{"formula": "As1 O6 Sr1 Ta1", "sg": "P312", "xc": "mBJ", "CBM effective mass [m_e]": 0.89}
{"formula": "As1 P1 Zn1", "sg": "P3m1", "xc": "MACE-MPA-0 (machine-learned potential)", "Voigt–Reuss–Hill shear modulus [GPa]": 9.92, "VRH Young's modulus [GPa]": 28.02, "elastic stiffness constant C11 [GPa]": 88.45, "elastic stiffness constant C12 [GPa]": 38.29, "elastic stiffness constant C13 [GPa]": 38.86, "elastic stiffness constant C33 [GPa]": 73.02}
{"formula": "C10H8BrAs3O2", "sg": "P21/m", "xc": "r²SCAN+D3(BJ)", "E_form [eV atom⁻¹]": 0.1}
{"formula": "AgYS2", "sg": "R3m", "xc": "DFT (LDA)", "volume per atom [Å³/atom]": 22}
{"formula": "Ti15In6Bi2As", "sg": "Fmmm", "xc": "rev-vdW-DF2", "density of states within about 0.4 eV of the Fermi energy [states/eV per atom]": 0.948}
{"formula": "MgLa2CoCd", "sg": "P4/mmm", "xc": "hybrid DFT (HSE06)", "computed E_g [eV]": 0.0}
{"formula": "Ir1 Pt3 Si4 Zr2", "sg": "P-4m2", "xc": "DFT (r2SCAN)", "ρ_calc [g/cc]": 11.13, "average nearest-neighbor distance [Å]": 2.491, "a [Å]": 3.880, "c [Å]": 10.62, "avg. 1NN shell distance (Pt site) [Å]": 2.426}
{"formula": "La1 O3 V1", "sg": "Imma", "case": "lattice fixed to that of LaCrO₃", "xc": "PBEsol+DMFT", "maximum dynamically screened moment of a d shell in the paramagnetic state [Bohr magnetons]": 1.877, "maximum instantaneous local moment of a d shell [Bohr magnetons]": 2.122}
{"formula": "K1 Se2 Sm1", "sg": "R-3m", "case": "lattice fixed to that of KSmTe₂", "xc": "MS-PBEl", "density of states within about 0.2 eV of the Fermi energy [states/eV per atom]": 1.299, "Fermi velocity averaged over the Fermi surface [10⁵ m/s]": 0.402, "DOS spin polarization near E_F [%]": 99.74, "largest on-site spin moment [Bohr magnetons]": 5.203}
{"formula": "C₁₆H₁₂N₈Te₂", "sg": "P-1", "xc": "r²SCAN+D3(BJ)", "remark": "doubtful", "harmonic mean of the directional hole effective masses [m_e]": 4.159}
{"formula": "Fe3 Ni5", "sg": "P4/mmm", "xc": "EAM (force field)", "Voigt–Reuss–Hill shear modulus [GPa]": 62.40, "VRH Young's modulus [GPa]": 164.3, "elastic stiffness constant C11 [GPa]": 269.6, "elastic stiffness constant C12 [GPa]": 47.17, "elastic stiffness constant C13 [GPa]": 133.3, "elastic stiffness constant C33 [GPa]": 179.2}
{"formula": "Al1 As1 B1 N1", "sg": "P3m1", "xc": "DFT (r2SCAN)", "ρ_calc [g/cc]": 4.062, "average nearest-neighbor distance [Å]": 1.892, "a [Å]": 3.085, "c [Å]": 18.86, "avg. 1NN shell distance (As site) [Å]": 2.335}
{"formula": "NaCl-type SnSe", "case": "(111) biaxial strain, ε = +1.5%", "xc": "CHGNet 0.3.0 (machine-learned potential)", "volume per atom [Å³/atom]": 28, "experimental value": "unstrained SnSe (Fm-3m): volume 27.27 Å³/atom (diffraction)"}
{"formula": "Cr1 In2 O6", "sg": "I-42m", "case": "lattice fixed to that of In₂MoO₆", "xc": "DFT (r2SCAN)", "bulk modulus K [GPa]": 120}
{"formula": "VNiGe", "sg": "Pnma", "xc": "DFT (PBEsol)", "density of states within about 0.4 eV of the Fermi energy [states/eV per atom]": 0.900}
{"formula": "InAl5As3P3", "sg": "P3m1", "case": "at 3 GPa", "xc": "r²SCAN50", "computed E_g (direct) [eV]": 4.639}